| Crystal | Symmetry | System | Functional | Remark | Result | measured |
|---|---|---|---|---|---|---|
| diamond cubic Si | Fd-3m | - | PBE+SOC | - | calculated lowest direct bandgap 2.526 eV | smallest direct gap 3.4 eV (diamond, approximate) |
| N1 Zr1 | P6_3/mmc | -1.6% (0001) biaxial strain | WC | doubtful | mean carrier speed at the Fermi energy 4.860 10⁵ m/s | - |
| Pr3AlC | Pm-3m | - | DFT-r2SCAN | doubtful: the cells may be in different spin or electronic states, so their differences needn't come from the stated change | ΔHf -0.3 eV per atom | - |
| Ge2 Ni1 Pd1 | Pmc2_1 | -4.5% (001) biaxial strain | DFT-PBEsol | - | N(E) within ~0.2 eV of EF 0.275 states/eV per atom; energy relative to the unstrained structure 29.77 meV/atom; mean in-plane stress (negative in compression) -7.612 GPa | - |
| Ge2 S2 Se3 Sn1 Te1 | - | 2D sheet, lattice parameters set to SnPt2TeS2Se3 values | DFT-PBE | doubtful | E_vac − EF 5.7 eV | - |
| Ir1 O8 Ru1 Sr4 | C2/m | - | DFT-r2SCAN | doubtful | largest local spin magnetic moment μ_spin 1.472 Bohr magnetons | - |
| GeSi3O8 | Cmmm | +1.5% biaxial strain in the (001) plane | PET-MAD-S 1.6 (machine-learned potential) | - | mean atomic volume 8 Å³ per atom | - |
| monoclinic HfO2 | P21/c | +1% biaxial strain in the (001) plane | PW91 | - | me* 1.47 m₀ | - |
| ordered Na0.25Rb0.75H | Pmmm | - | CHGNet 0.3.0 (machine-learned potential) | - | mean atomic volume 24 Å³ per atom | - |
| Co1 Fe1 Mn2 | Immm | +1.6% (001) biaxial strain | DFT-PBEsol | - | mean atomic volume 11 Å³ per atom | - |
| Pd1 Pt1 Te4 | P2/m | - | DFT-PBEsol | - | N(E) within ~0.2 eV of EF 0.451 states/eV per atom | - |
| In2PSb | P-4m2 | - | DFT-PBEsol | - | lattice constant a 4.382 Å; lattice constant c 6.208 Å; mass per unit volume 5.327 g cm⁻³; mean NN distance 2.643 Å | - |
| ordered Cd0.5Zn0.5Se0.5Te0.5 | R3m | +1.6% biaxial (0001) strain at constant perpendicular cell length | PET-MAD-S 1.6 (machine-learned potential) | without LO-TO splitting | top zone-centre optical mode 195 cm⁻¹ | - |
| simple cubic Bi | - | - | DFT-r2SCAN | - | lattice constant a 3.255 Å; mass per unit volume 10.07 g cm⁻³; mean NN distance 3.255 Å | Bi (R-3m): density 9.747 g/cm³ (at STP) |
| Mn1 Se2 Zn1 | R3m | - | DFT-PBE | - | largest local spin magnetic moment μ_spin 4.217 Bohr magnetons | - |
| B1 Ni1 | P6_3/mmc | +3% (0001) biaxial strain | DFT-r2SCAN | - | mean atomic volume 9 Å³ per atom | unstrained B1 Ni1 (Cmcm): volume 8.02 Å³/atom (diffraction) |
| Hf2 O6 Ti1 | I4/mmm | - | GW (G₀W₀@PBE) | - | calculated lowest direct bandgap 3.047 eV | - |
| Ge3 Si8 Sn1 | P3m1 | +2% axial strain along [0001] at fixed cross-section | DFT-PBE | - | mean NN distance 2.430 Å; d_min(Sn–first shell) 2.533 Å; longest center-to-vertex distance in the Sn coordination polyhedron 2.652 Å | - |
| Ba2 Ca2 Gd1 Ge9 | R3m | - | PBE+U | - | net magnetic moment μ 0.5 Bohr magnetons per atom | - |
| ordered Ta0.25Nb0.75As0.25P0.75 | Cm | +3% biaxial (001) strain at constant perpendicular cell length | DFT-PBEsol | - | calculated band-gap energy 0.0 eV | - |
| orthorhombic SiS2 | Ibam | uniaxial strain ε = -1.5% along [010] | PBE+D3 | - | me* 0.96 m₀ | - |
| Bi2Sb2Se3Te3 | R3m | -1% biaxial strain in the (0001) plane | MACE-MPA-0+D3(BJ) (machine-learned potential) | - | energy relative to the unstrained structure 1.154 meV/atom; mean in-plane stress (negative in compression) -0.622 GPa | - |
| Ru2 Si1 | P6_3/mmc | - | DFT (LDA) | - | N(E) within ~0.2 eV of EF 1.293 states/eV per atom | - |
| Sn3GeO4 | C2/m | - | PBE+U | - | calculated lowest direct bandgap 0.470 eV | - |